Formula; Symmetry; Case; experiment; Theory; Remark; Result
Ag6Pd; R-3; -; -; GFN1-xTB (tight binding); -; average volume per atom 18 Å³ per atom
MoRu4Al3; P4/mmm; -; -; DFT-HSE06; -; lowest q = 0 optical phonon frequency ν_opt (minus sign if imaginary) 165.3 cm^-1
MgPbSSe; R3m; -2.4% uniaxial strain along [0001]; -; DFT-PBEsol; -; average volume per atom 23 Å³ per atom
NbOI3; C2, no. 5; -; -; rev-vdW-DF2; -; average volume per atom 31 Å³ per atom
MoTa2Nb4; C2/m, no. 12; external pressure of 6 GPa; -; DFT-r2SCAN; -; average DOS within approximately ±0.2 eV of the Fermi level 1.062 states/eV per atom
HfTaSi; P-62m, no. 189; -; -; PET-OMat-S (machine-learned potential); -; enthalpy of formation -0.6 eV per atom
CaAu4As2; R-3m, no. 166; -; -; PET-MAD-S 1.6 (machine-learned potential); without LO-TO splitting; top zone-centre optical mode 174 cm^-1
TiVO4; I-4m2, no. 119; -; -; DFT-PBEsol; -; "average DOS within approximately ±0.2 eV of the Fermi level 0.515 states/eV per atom; spin polarization P close to the Fermi level 88.99 %; maximum atom-resolved spin moment 0.896 Bohr magnetons"
Ca2Ag2PbSn3; Cm, no. 8; external pressure of 0.5 GPa; -; DFT-HSE06; -; calculated energy gap 0.0 eV
FePt3; I4/mmm, no. 139; -; Fe0.25Pt0.75 (alloy, Fm-3m): saturation moment per atom 0.94 μB (4.2 K, magnetization); DFT (LDA); -; net magnetic moment μ 0.9 Bohr magnetons per atom
CoRh; P4/nmm; -; -; DFT-HSE06; -; "spin polarization P close to the Fermi level -50.68 %; maximum atom-resolved spin moment 2.197 Bohr magnetons"
α-La2WO6; -; -2.25% (001) biaxial strain, out-of-plane dimension fixed; -; TASK; doubtful; harmonic mean of the directional hole effective masses 2.554 m_0
α-NiMoO4; -; +0.8% isotropic strain within the (100) plane; -; BLYP; -; net magnetic moment μ 0.3 Bohr magnetons per atom
LiSeO4; P-1, no. 2; -; -; MACE-MPA-0+D3(BJ) (machine-learned potential); -; average volume per atom 13 Å³ per atom
LiCa2AgP2; P-6m2, no. 187; -; -; SOGGA11; -; "elastic constant C13 22.99 GPa; elastic constant C33 68.36 GPa; elastic constant C44 32.22 GPa; ν_H 0.229; longitudinal sound velocity v_l (polycrystalline) 5.373 km s⁻¹; shear sound speed (polycrystalline) 3.184 km s⁻¹"
Y6NbSe12; R-3, no. 148; -3% isotropic strain within the (0001) plane; -; DFT-r2SCAN; -; average volume per atom 26 Å³ per atom
Ag2O3; Fdd2; -; volume 12.36 Å³/atom (diffraction); DFT-r2SCAN; -; average volume per atom 12 Å³ per atom
Mg2PbHg4Se7; R3m, no. 160; -; -; DFT-HSE06; -; average volume per atom 30 Å³ per atom
BaHgAsF; P4/nmm, no. 129; external pressure of 1.5 GPa; -; DFT-r2SCAN; -; average volume per atom 23 Å³ per atom
monoclinic Ba2BiTaO6; -; uniaxial [010] strain of -3%; -; DFT-HSE06; -; effective mass of electrons 0.49 m_0
Cs2N3I; P4/mbm; -; -; DFT-PBEsol; -; "lowest q = 0 optical phonon frequency ν_opt (minus sign if imaginary) 42.18 cm^-1; ⟨ε_∞⟩ 3.091; directionally averaged long-wavelength refractive index 1.758; birefringence n_∥ − n_⊥ relative to the optic axis -0.122"
Pd2InTe; P-6m2, no. 187; -; -; BLYP; -; "elastic constant C13 64.98 GPa; elastic constant C33 95.13 GPa; elastic constant C44 39.44 GPa; ν_H 0.363; longitudinal sound velocity v_l (polycrystalline) 3.630 km s⁻¹; shear sound speed (polycrystalline) 1.682 km s⁻¹"
Y3TiN; Pm-3m; -; -; DFT-PBEsol; doubtful: two programs disagree under PBEsol; "average DOS within approximately ±0.2 eV of the Fermi level 1.590 states/eV per atom; maximum atom-resolved spin moment 0.001 Bohr magnetons"
CoNi2Ag3In6; Pm, no. 6; -; -; SevenNet-0 (machine-learned potential); -; enthalpy of formation 0.0 eV per atom